{"compound": "Ga7PAs6", "space_group": "R3", "method": "GFN1-xTB (tight binding)", "lowest optical phonon at the zone centre (negative if imaginary) [cm⁻¹]": 68.37}
{"compound": "Ba2SrSn3O9", "space_group": "P-3m1", "system": "constrained to the Ba2SrTi3O9 lattice", "method": "DFT (PBE)", "calculated smallest direct gap [eV]": 1.984}
{"compound": "RbBe2BO3F2", "space_group": "R32", "system": "[0001] axis strained by -3%, remaining dimensions unchanged", "method": "DFT (PBEsol)", "mean distance to the nearest neighbour [Å]": 1.602, "shortest distance from Rb to its first shell of neighbours [Å]": 2.801, "longest distance from Rb to its first shell of neighbours [Å]": 2.801}
{"compound": "RbAu3Se2", "space_group": "P-3m1", "method": "DFT (PBE)", "remark": "without LO-TO splitting", "highest zone-center phonon frequency [cm-1]": 234}
{"compound": "manganese(III) chloride", "system": "two-dimensional structure", "method": "DFT (r2SCAN)", "net magnetic moment [μB/atom]": 1.00}
{"compound": "ScNbSe3", "space_group": "R-3", "method": "SCAN", "remark": "doubtful", "density of states within about 0.2 eV of the Fermi level [states/eV per atom]": 0.530}
{"compound": "Sn2S3Se", "space_group": "Cm", "system": "at a pressure of 1.5 GPa", "method": "DFT-LDA", "volume [Å³/atom]": 21.5}
{"compound": "indium monosulfide", "space_group": "Pnma", "method": "PET-OMat-S (machine-learned potential)", "formation energy [eV/atom]": -0.41, "experiment": "InS (Pnnm): formation enthalpy = -33 kcal/mol (298 K)"}
{"compound": "TiPtS2Se2", "space_group": "P3m1", "system": "constrained to the SnPtS2Se2 lattice", "method": "DFT-LDA", "remark": "doubtful", "density of states within about 0.2 eV of the Fermi level [states/eV per atom]": 0.250}
{"compound": "SnGe7Pb4", "space_group": "Cm", "method": "PET-MAD-S 1.6 (machine-learned potential)", "remark": "without LO-TO splitting", "highest zone-center phonon frequency [cm-1]": 233}
{"compound": "ScPb2TaO6", "space_group": "Amm2", "system": "+1% biaxial strain in the (001) plane", "method": "DFT (PBE)", "calculated smallest direct gap [eV]": 2.936}
{"compound": "β-silicon carbide", "system": "(001) biaxial strain, ε = -0.5%", "method": "DFT (PBE)", "calculated smallest direct gap [eV]": 4.525, "experiment": "unstrained SiC (3C, F-43m): smallest direct gap = 6.0 eV (298 K)"}
{"compound": "Pb2CaI6", "space_group": "P3m1", "method": "HSE06@PBE", "calculated band gap [eV]": 3.02}
{"compound": "Co4InBi", "space_group": "P-6m2", "method": "DFT (PBE)", "net magnetic moment [μB/atom]": 0.68}
{"compound": "NbW3S8", "space_group": "Pmm2", "system": "(010) biaxial strain, ε = +1.2%", "method": "r2SCAN+D3(BJ)", "longest distance from S to its first shell of neighbours [Å]": 2.467, "strain normal to the (010) plane [%]": -0.363}
{"compound": "Ti2CO2", "space_group": "I-4m2", "system": "at a pressure of 8 GPa", "method": "BLYP", "lowest optical phonon at the zone centre (negative if imaginary) [cm⁻¹]": 161.1}
{"compound": "ScMn6Ge6", "space_group": "P6/mmm", "system": "ε_[1-100] = +2%, uniaxial", "method": "DFT (PBE)", "volume [Å³/atom]": 14.3, "experiment": "unstrained ScMn6Ge6 (P6/mmm): volume = 14.33 Å³/atom (diffraction)"}
{"compound": "Ga2AlP3", "space_group": "P-3m1", "system": "on the lattice of In2AlP3", "method": "DFT-LDA", "density of states within about 0.2 eV of the Fermi level [states/eV per atom]": 0.557}
{"compound": "Bi2Te2Se", "space_group": "R-3m", "system": "(0001) biaxial strain, ε = -3%", "method": "DFT-LDA", "lowest optical phonon at the zone centre (negative if imaginary) [cm⁻¹]": 43.24}
{"compound": "TaNbRu2", "space_group": "I4/mmm", "system": "at 10 GPa", "method": "DFT (PBE)", "volume [Å³/atom]": 15.4}
{"compound": "cadmium metaarsenate", "space_group": "P-31m", "method": "DFT (PBEsol)", "bulk modulus [GPa]": 145}
{"compound": "cesium manganese iodide", "space_group": "P63/mmc", "system": "+3% (0001) biaxial strain, out-of-plane dimension fixed", "method": "DFT (PBEsol)", "calculated smallest direct gap [eV]": 1.861}
{"compound": "AlMoN2", "space_group": "P-3m1", "system": "constrained to the CrMoN2 lattice", "method": "revPBE", "lowest optical phonon at the zone centre (negative if imaginary) [cm⁻¹]": 223.7}
{"compound": "Ag3CuIn4", "space_group": "Pmm2", "system": "(001) biaxial strain, ε = +1.5%", "method": "DFT (r2SCAN)", "density of states within about 0.2 eV of the Fermi level [states/eV per atom]": 0.336, "energy relative to the unstrained cell [meV/atom]": 1.452, "mean in-plane stress, positive in tension [GPa]": 0.782}